At the MACE-MPA-0 (machine-learned potential) level, the orthorhombic ordered Sn₀.₅Ge₀.₅O₂(100) surface in No. 65 (9.8 Å film) shows a γ_surf of 1.03 J m-2.
At the r2SCAN+rVV10 level, a neutral Ta vacancy in orthorhombic TaWN₂ in No. 25 (32-atom cell) shows a density of states within about 0.4 eV of the Fermi energy of 0.259 states/eV per atom.
According to GGA-PBEsol, a neutral Sb-on-Ga antisite defect in orthorhombic Al₃GaSb₃Bi in No. 25 (32-atom cell) has an average outward displacement of the defect's nearest neighbors of 0.257 Å and a maximum atomic displacement in the host lattice of 0.270 Å.
At the GGA-PBEsol level, O on the C site in rhombohedral Ti₂CN in No. 166 (1 in 7) shows a density of states within about 0.4 eV of the Fermi energy of 0.325 states/eV per atom.
Measurements on FeCl3 (R-3) find an ordered moment of 4.3 μB (for Fe, 4.2 K). At the DFT-LDA level, molysite (iron trichloride) in No. 148 (remark: not the ground state) shows a largest atomic spin magnetic moment of 3.796 μB.
According to AM05, trigonal Ag₂In₃ in No. 164 has a density of states within about 0.2 eV of the Fermi energy of 0.392 states/eV per atom.
According to GGA-PBEsol, Ga4P2SbAs in I-4 has an empirical Vickers hardness estimate of 6.639 GPa, a speed of sound (longitudinal, polycrystalline) of 5.122 km s⁻¹, a transverse elastic wave velocity in the polycrystal of 2.985 km s⁻¹ and a Debye temperature derived from elastic moduli of 348.6 K.
At the GGA-PBE level, hexagonal In₂Bi in No. 187 shows a formation energy per atom of 0.02 eV atom⁻¹.
At the GGA-PBE level, orthorhombic W₅Mo in No. 65 shows an a-axis lattice constant of 3.182 Å, a cell parameter along the b axis of 4.505 Å and a lattice parameter c of 13.48 Å.
According to RPBE, the orthorhombic Cd₂ZnTe₃(010) surface in No. 44 (20.2 Å film) has an ionisation energy of 5.11 eV.
At the r2SCAN meta-GGA level, the (100) surface of Li2CaSiO4 in I-42m (12.6 Å film) (remark: doubtful: the cell may not be fully relaxed) shows a theoretical electronic band gap of 4.38 eV.
According to GGA-PBE, N on the O site (site 2 of 5) in tetragonal W₃ReO₁₂ in No. 123 (1 in 24) (remark: doubtful: the average over energy may be far from the value at the Fermi level itself, and can even change the other way) has a density of states within about 0.4 eV of the Fermi energy of 0.146 states/eV per atom.
When MgSiAs2 (I-42d) is measured, the band gap is 1.83 eV. At the HSEsol level, chalcopyrite magnesium silicon arsenide shows a theoretical minimum direct band gap of 1.716 eV.
According to GGA-PBE, the tetragonal CsMn₂P₂(101) surface in No. 139 (3.7 Å film) has a γ_surf of 0.79 J m-2.
At the DFT-LDA level, the pseudobrookite-type magnesium dititanate(001) surface (10.1 Å film) shows an ionisation energy of 6.44 eV.
At the r2SCAN meta-GGA level, Ag substituting for Ir (next to 3 Ni, 1 Ru and 6 Si) in RuIr3Ni2Si3 in P3m1 (1 in 12) shows an a-axis lattice constant of 3.870 Å, a lattice parameter c of 9.977 Å, a ⟨dNN⟩ (dopant site, 10-fold coordination) of 2.689 Å and a volume change per atom of 1.046 %.
According to PBE+D3(BJ), a two-dimensional (2D) nanosheet of monoclinic HfPt₃S₃Se₅ in No. 6 (2 layers) has a cleaving energy of 0.51 J m-2.
According to PET-OMat-S (machine-learned potential), a neutral Zn vacancy (site 1 of 4) in MgZn4Te5 in Cm (30-atom cell, from the pure elements) has a formation energy of 2.20 eV.
At the r2SCAN meta-GGA level, a sheet of HfSnTe4 shows a work function of 5.30 eV.
According to MACE-MPA-0 (machine-learned potential), Ti3Co3SiGe2 in P-6 has a GH of 71.85 GPa, a modulus of elasticity (Hill average) of 190.3 GPa, a highest Γ-point phonon frequency of the simulation cell of 408.6 1/cm, a Poisson's ratio (Voigt–Reuss–Hill average) of 0.324, a speed of sound (longitudinal, polycrystalline) of 6.410 km s⁻¹ and a transverse elastic wave velocity in the polycrystal of 3.268 km s⁻¹.
According to GGA-PBE, a sheet of PtS2 in P-3m1 (3 layers) has an ionisation energy of 5.41 eV.
At the GGA-PBE level, the hexagonal YGa₂(11-20) surface in No. 191 (6.3 Å film) shows an average distance from each atom to its closest neighbor of 2.735 Å, a separation of the film's two opposite outermost atomic planes of 4.631 Å and a smallest interatomic separation of 2.536 Å.
According to DFT-LDA, Cd on the In site (site 3 of 3) in trigonal ordered In₀.₅Ga₀.₅P in No. 156 (1 in 9) (remark: doubtful: it includes the strain energy of another functional's geometry) has a substitution energy E_sub of 0.96 eV.
At the GGA-PBEsol level, Li on the Zn site (next to 3 S and 1 Se) in trigonal ordered ZnS₀.₅Se₀.₅ in No. 156 (1 in 18) shows an a-axis lattice constant of 3.865 Å, a lattice parameter c of 6.408 Å, a ⟨dNN⟩ (dopant site, 4-fold coordination) of 2.410 Å and a volume change per atom of -0.180 %.